First-principles data

With SCAN, we obtain for the (11-20) surface of hexagonal-diamond Ge (P63/mmc) (4.1 Å film, hydrogen-capped) (remark: doubtful: it includes the strain energy of another functional's geometry) a γ (relative to bulk and molecular H₂) of 0.345 J/m^2. With DFT (r2SCAN), we obtain for LiFeVO₄ (Cmcm) a V/N of 10.8 A^3/atom. With DFT (PBEsol), we obtain for the (11-20) surface of TaSi2C3 (P3m1) (4.7 Å film) a calculated band-gap energy of 0.00 eV. Calculations on the V(Se) (q = 0) defect in a sheet of HfSSe (cell size N_atoms = 36) with DFT (PBEsol) (remark: doubtful) yield a net μ_spin per cell of 0.453 μ_B and a maximum spin magnetic moment on a single atom of 0.035 μ_B. Calculations on a (010)-oriented ordered Ta₀.₅Nb₀.₅P surface (Cm) (thickness t = 6.7 Å) with DFT (PBE) yield a specific surface energy of 2.63 J/m^2. Calculations on a (001)-oriented Ti₂NbN₃ surface (I4/mmm) (thickness t = 19.2 Å) with DFT (PBEsol) yield a mean NN distance of 2.082 Å, a vertical distance between the film's topmost and bottommost nuclei of 17.23 Å and a separation of the closest pair of atoms of 2.020 Å. With RPBE, we obtain for the (110) surface of InN (F-43m) (14.3 Å film) a calculated E_g^dir of 0.316 eV. In experiments on bulk InN (zincblende, F-43m), the band gap is 0.61 eV (direct). With PBE+D3(BJ), we obtain for a two-dimensional structure of CuBr₂ (copper(II) bromide) a N(E) within ~0.4 eV of E_F of 0.723 states/eV per atom, a spin polarization ratio near the Fermi energy of -0.44 % and a maximum spin magnetic moment on a single atom of 0.019 μ_B. With DFT-LDA, we obtain for Co₂FeSi (Fm3̄m) a maximum spin magnetic moment on a single atom of 2.943 μ_B. In the lab, it shows an ordered moment of 2.6 μB (L2_1 full Heusler, for Fe, 300 K, XMCD at L2). With DFT-LDA, we obtain for a (112̄0)-oriented CaSiGe surface (R3m) (thickness t = 5.8 Å) a N(E) within ~0.2 eV of E_F of 0.792 states/eV per atom. With DFT (PBEsol), we obtain for a (110)-oriented PdNi₃ surface (Pmmm) (thickness t = 6.2 Å) a net magnetization of 0.66 μB per atom. Calculations on a (112̄0)-oriented ordered In₀.₂₅Ga₀.₂₅Al₀.₅P surface (P3m1) (thickness t = 5.9 Å) with DFT (PBE) yield an electron affinity (EA) of 4.38 eV. With DFT (r2SCAN), we obtain for the V(Si) (q = 0) defect (next to 4 Ge, 2 Si, 4 Ti and 2 W) in WTi₃Si₃Ge (Pm) (cell size N_atoms = 32) a mean outward NN displacement Δr around the defect of -0.076 Å and a maximum host-atom displacement of 0.415 Å. Calculations on a two-dimensional structure of 3R-tungsten disulfide (number of layers: 3) with rev-vdW-DF2 yield a cleavage energy of 0.40 J/m^2. Calculations on the Hf(Zr) defect (6-fold site) in Ba₂Zr₇O₁₆ (R3̄) (substituted fraction x = 1/7) with SevenNet-l3i5 (machine-learned potential) yield an energy of substitution of -0.69 eV. Calculations on Hf₃SiO₈ (P4̄3m) with DFT (r2SCAN) yield a V/N of 10.3 A^3/atom. With DFT (PBEsol), we obtain for Sb₂MnFeO₆ (R3) (remark: not the ground state) a V/N of 11.9 A^3/atom. With DFT (PBEsol), we obtain for L10 PtPd (ε_biaxial = -0.5%, strain plane (001)) (remark: doubtful) a N(E) within ~0.4 eV of E_F of 1.499 states/eV per atom. With DFT (PBEsol), we obtain for the (110) face of sinoite (disilicon dinitride oxide) (thickness t = 4.7 Å) an electron affinity (EA) of 3.43 eV. Calculations on the Sb(Zn) defect (site 1 of 3) in BeZnO₂ (P3m1) (substituted fraction x = 1/12) with hybrid DFT (HSE06) (remark: doubtful) yield a net μ_spin per cell of 0.500 μ_B and a maximum spin magnetic moment on a single atom of 0.078 μ_B. With GFN1-xTB (tight binding), we obtain for the Ga(Si) defect in SiC (silicon carbide) (Imm2) (biaxial ε_∥ = -3% on (110), doping level 1/16) a calculated widest band gap in the vicinity of the Fermi level of 1.085 eV and a calculated energy gap between occupied and unoccupied states of 0.000 eV. When undoped SiC (phase not stated) is measured, the band gap is 2.3 eV (298 K, one of two polymorphs). With DFT (PBE), we obtain for a (110)-oriented Co₃Pd surface (Pmmm) (thickness t = 4.1 Å) (remark: doubtful: it includes the strain energy of another functional's geometry) a specific surface energy of 1.92 J/m^2. Calculations on the (11-20) surface of Ga2O3 (R-3) (10.2 Å film) with RPBE yield an electron affinity (EA) of 5.36 eV. When Ga2O3 (β) is measured, the electron affinity is 4 eV (bulk). Calculations on the Brᵢ (q = 0) defect in K₃Cl₂Br (P6̄m2) (cell size N_atoms = 24) with PW91 (remark: doubtful) yield a net μ_spin per cell of 0.333 μ_B and a maximum spin magnetic moment on a single atom of 0.075 μ_B. Calculations on the (100) face of ZrO₂ (zirconia) (P4₂/nmc) (thickness t = 3.6 Å) with HSE06@PBE yield a calculated E_g^dir of 5.521 eV. Measurements on ZrO2 (tetragonal, P42/nmc) find a smallest direct gap of 5.87 eV (film, nanostructure, 5 nm layers in Al2O3 nanolaminate, Al2O3 absorption subtracted, optical transmission and reflection). With rev-vdW-DF2, we obtain for a two-dimensional structure of FeGaCl₆ (R3) (1 layer thick) (remark: doubtful: the cells may be in different spin or electronic states, so their differences needn't come from the stated change) a heat of formation of -0.97 eV per atom. With DFT (PBE), we obtain for the (100) surface of CaFe2PAs (I4mm) (7.8 Å film) (remark: doubtful) a N(E) within ~0.2 eV of E_F of 1.139 states/eV per atom. Calculations on YTaCl₈ (P2) with PBE+D3(BJ) yield a unit-cell parameter a of 6.237 Å, a b lattice parameter of 7.426 Å, a c-axis length of 6.249 Å, a calculated density of 3.291 g/cm3, a mean NN distance of 2.388 Å and a lattice angle β of the conventional cell of 105.2 deg. With DFT (PBEsol), we obtain for the V(Al) (q = 0) defect (2-fold site) in EuCoPdAl₉ (P6̄m2) (cell size N_atoms = 24) (remark: doubtful: a label or description may not fit the structure that was computed) a mean outward NN displacement Δr around the defect of -0.034 Å. Calculations on a (112̄0)-oriented In₃GaN₃As surface (P3m1) (thickness t = 8.9 Å) with hybrid DFT (HSE06) yield an IP of 4.43 eV. With EAM (force field), we obtain for Pt (platinum) a v_L (polycrystal) of 4.111 km s⁻¹, a transverse acoustic velocity v_T in polycrystalline form of 1.700 km s⁻¹ and a Θ_D (elastic) of 231.9 K. In the lab, Pt (Fm-3m) shows a longitudinal speed of sound of 4.08 km/s (polycrystal), a transverse speed of sound of 1.67 km/s (polycrystal, 293 K) and a Debye temperature of 240 K (calorimetric, low-temperature limit). Calculations on the Ge(N) defect (site 2 of 4) in alpha-silicon nitride (P31c) (substituted fraction x = 1/16) with DFT (PBEsol) (remark: doubtful) yield a net μ_spin per cell of 0.500 μ_B and a maximum spin magnetic moment on a single atom of 0.079 μ_B.